Simulation summary

Crystal; Symmetry; System; Functional; Remark; V/N [A^3/atom]; lab value
MgMn4Se2Te3; I-4m2; -; GGA-PBEsol; -; 28.2; -
In3BN4; P-43m; -; SevenNet-0 (machine-learned potential); -; 13.1; -
RuIn3; P42/mnm; +2.4% uniaxial strain along [110]; vdW-DF; -; 24.9; -
CsCa2TaO5; Immm; -; GGA-PBEsol; -; 14.8; -
TiMo3CN; Imm2; -; GGA-PBEsol; -; 11.9; -
zinc-blende CdS; F-43m; +1% uniaxial strain along [001]; DFT-LDA; -; 24.4; unstrained CdS (F-43m): volume = 24.81 Å³/atom (diffraction)
ZnSnS3; R-3; -; MACE-MPA-0+D3(BJ) (machine-learned potential); -; 21.2; -
Li2BaTiO4; I-42m; +1.5% uniaxial strain along [001]; rigid-ion Morse (force field); -; 13.5; -
Sb5AlN3P3; P3m1; -; DFT-LDA; doubtful: it relaxed to a cell whose proportions differ from the given one's by over 8%; 22.3; -
ordered ZnS0.5Se0.25Te0.25; Pm; -; vdW-DF3-opt1; -; 22.2; -
AgLaZnIn2; I-4m2; -; OFR2; -; 23.3; -
Pt; Fm-3m; -; HSEsol+SOC; -; 14.8; volume = 15.08 Å³/atom (diffraction)